Simulation summary

DFT (PBEsol) gives rhombohedral ScInY2O6 [R3, No. 146] (-2% biaxial strain in the (10-10) plane) a ΔE vs. the undeformed cell of 7.583 meV atom⁻¹ and a mean in-plane stress σ_∥ (positive = tensile) of -4.440 GPa. DFT-LDA gives triclinic SnSeS [P1, No. 1] (+1% biaxial strain in the (001) plane, other dimensions held) a m_e* of 0.28 m₀. PET-OMAD-S (machine-learned potential) predicts that monoclinic Sn4Si3C [Pm, No. 6] has an E_f of 0.24 eV/atom. r2SCAN meta-GGA predicts that monoclinic FeCoAs2O8 [C2, No. 5] has a highest spin magnetic moment among all atomic sites of 4.100 μ_B. vdW-DF-cx gives BaSnHf2O6 [P4/mmm] (remark: doubtful: it includes the strain energy of another functional's geometry) an E_f of -3.17 eV/atom. PET-OMAD-S (machine-learned potential) predicts that trigonal Zn3S2Se [P3m1, No. 156] (+4.5% biaxial strain in the (0001) plane) has a ΔE vs. the undeformed cell of 34.28 meV atom⁻¹ and a mean in-plane stress σ_∥ (positive = tensile) of 5.675 GPa. r2SCAN meta-GGA gives NaCa2Nb3O10 [P4/mmm] an E_f of -2.94 eV/atom. DFT (PBE) gives monoclinic ordered Si0.5Ge0.5 [Cm, No. 8] a minimum nearest-neighbour distance for Si of 2.369 Å. DFT (PBEsol) predicts that orthorhombic In2TlGaTe4 [I222, No. 23] (-3.6% biaxial strain in the (100) plane) has a lattice parameter a of 7.078 Å, a b lattice parameter of 7.991 Å, a cell length c of 8.022 Å, a density of 7.423 g cm⁻³, a mean nearest-neighbour distance of 2.864 Å and a shortest In nearest-neighbour distance of 2.817 Å. PW91 predicts that rhombohedral In4Ga3P5As2 [R3m, No. 160] has an E_f of -0.29 eV/atom. PBE+D3(BJ) gives trigonal HfZrTiSe6 [P3m1, No. 156] (remark: doubtful) a near-Fermi-level density of states (DOS, window half-width ≈ 0.2 eV) of 0.170 states/eV per atom. DFT-LDA gives orthorhombic W2MoSi6 [C222, No. 21] an E_f of -0.43 eV/atom. DFT (PBE) gives Nb4AlC3 MAX phase (+1.2% shear strain between [1-100] and [11-20]) a mean nearest-neighbour distance of 2.279 Å, a shortest C nearest-neighbour distance of 2.159 Å and a largest C–ligand distance in the first coordination shell of 2.261 Å. MACE-MPA-0 (machine-learned potential) gives a nanosheet of LiCuBr2 (+1% uniaxial strain in its plane, at right angles to a shortest lattice vector) a ΔE vs. the undeformed cell of 0.231 meV atom⁻¹ and an in-plane uniaxial stress (+ tensile, − compressive) of 0.165 N/m. DFT (PBEsol) gives hexagonal NaBeSb [P63/mmc, No. 194] an atomic volume of 22.7 Å3/atom. In the lab, NaBeSb (P63/mmc) shows a volume of 23.10 Å³/atom (diffraction). DFT (PBE) predicts that tetragonal Ba2RuSnO6 [P4/mmm, No. 123] (remark: doubtful) has a highest spin magnetic moment among all atomic sites of 1.515 μ_B. DFT (PBE) predicts that LiPb2O6I [Fm-3m] (-1.5% biaxial strain in the (111) plane) has a ΔE vs. the undeformed cell of 3.684 meV atom⁻¹ and a mean in-plane stress σ_∥ (positive = tensile) of -2.835 GPa. PBE+D3(BJ) gives rock salt tin monophosphide [Fm-3m, No. 225] a near-Fermi-level density of states (DOS, window half-width ≈ 0.2 eV) of 0.318 states/eV per atom. r2SCAN meta-GGA gives hexagonal ordered MgS0.25Se0.75 [P-6m2, No. 187] an atomic volume of 23.7 Å3/atom. DFT-LDA gives trigonal ordered Zn0.25Cd0.25Hg0.5S0.5Te0.5 [P3m1, No. 156] a lattice parameter a of 4.249 Å, a cell length c of 27.93 Å, a density of 6.833 g cm⁻³, a mean nearest-neighbour distance of 2.505 Å, a shortest S nearest-neighbour distance of 2.297 Å and a largest S–ligand distance in the first coordination shell of 2.581 Å. DFT (PBE) predicts that trigonal TiNbAlC [P-3m1, No. 164] (+1.5% biaxial strain in the (0001) plane) has a perpendicular strain ε_⊥ along the (0001) normal of -0.874 %. DFT (PBEsol) predicts that orthorhombic ordered Ta1.5Nb1.5Si2 [Amm2, No. 38] (-1.6% biaxial strain in the (001) plane) has a near-Fermi-level density of states (DOS, window half-width ≈ 0.2 eV) of 0.631 states/eV per atom. DFT (PBEsol) gives AlIn3Bi4 [P-43m] (remark: doubtful) a longitudinal wave speed c_L in a polycrystal of 2.806 km s⁻¹, a speed of sound (shear waves, polycrystal) of 1.359 km s⁻¹ and an elastic Debye temperature θ_D of 136.0 K. DFT (PBEsol) predicts that a sheet of InGaSe2 (remark: without LO-TO splitting) has a highest phonon wavenumber at q = 0 (without LO–TO splitting) of 267 cm-1. r2SCAN meta-GGA gives tetragonal InAuO [P-42m, No. 111] a lowest q = 0 optical phonon frequency ν_opt (minus sign if imaginary) of -63.64 cm-1. r2SCAN meta-GGA gives CdInAlO4 [R3m] an orientationally averaged effective hole mass (harmonic average) of 2.728 m₀. DFT (PBEsol) predicts that GaAlN2 [P3m1] (+1% biaxial strain in the (11-20) plane) has a lowest q = 0 optical phonon frequency ν_opt (minus sign if imaginary) of 180.3 cm-1, a relative permittivity ε_r (electronic contribution, averaged over directions) of 5.180 and a long-wavelength index of refraction (isotropic average) of 2.276. When Al0.5Ga0.5N (alloy, P63mc) is measured, the electronic permittivity is 4.4 (film, in the basal plane, infrared ellipsometry). PBE0 gives cubic CsKO [F-43m, No. 216] (-0.8% biaxial strain in the (111) plane) a computed band-gap energy of 3.86 eV. PBE+D3(BJ) predicts that monoclinic Bi5SbSe4Te5 [Cm, No. 8] (-1.2% biaxial strain in the (001) plane) has a lattice parameter a of 21.85 Å, a b lattice parameter of 4.209 Å, a cell length c of 11.07 Å, a density of 7.675 g cm⁻³, a mean nearest-neighbour distance of 2.949 Å and a shortest Sb nearest-neighbour distance of 2.961 Å. DFT (PBE) predicts that orthorhombic ordered Ge1.5Si1.5N4 [Imm2, No. 44] (+1.5% biaxial strain in the (100) plane) has an atomic volume of 9.5 Å3/atom. DFT (PBE) gives rhombohedral Ga3Sb2P5 [R3m, No. 160] (remark: doubtful: the gap is so narrow that the bands may be inverted) a m_e* of 0.20 m₀. DFT (PBEsol) predicts that orthorhombic BiPSe4 [Cmcm, No. 63] has a lowest q = 0 optical phonon frequency ν_opt (minus sign if imaginary) of -50.64 cm-1.